Hf2SnSiO8 (I-4m2) (-1.2% uniaxial strain along [110]) was studied in DFT (PBE), where its volume equals 12.2 Å³/atom. Within PBE+U, tetragonal Sr3VO5 (No. 140) is found to have a formation energy per atom of -2.94 eV atom⁻¹. hexagonal SnSi2 (No. 191) was studied in DFT (PBEsol), where its density of states within about 0.2 eV of the Fermi energy equals 0.554 states/eV per atom and its average electron speed at the Fermi level equals 11.08 10⁵ m/s. B2 AuZn (No. 221) was studied in BLYP, where its density of states within about 0.2 eV of the Fermi energy equals 0.257 states/eV per atom and its average electron speed at the Fermi level equals 14.54 10⁵ m/s. monoclinic ordered Sn0.25Ge0.75S0.5Se0.5 (No. 6) ((001) biaxial strain, ε = +1.6%) was studied in rev-vdW-DF2, where its calculated E_gap equals 0.91 eV. Within MACE-MPA-0 (machine-learned potential), rhombohedral bismuth monotelluride (BiTe) (No. 166) ((0001) biaxial strain, ε = +1%) (remark: doubtful: it relaxed to a cell whose proportions differ from the given one's by over 8%) is found to have a volume of 34.3 Å³/atom. Experimentally, unstrained BiTe (P-3m1) has a volume of 33.89 Å³/atom (diffraction). Within MACE-MPA-0 (machine-learned potential), IrCo2Ni (P4/mmm) (remark: without LO-TO splitting) is found to have a highest-frequency Γ mode without LO–TO splitting of 229 cm^-1. tetragonal BaSr2Ti3O9 (No. 123) (-1.5% uniaxial strain parallel to [110]) was studied in LAK, where its conduction-band effective mass equals 0.63 m_e.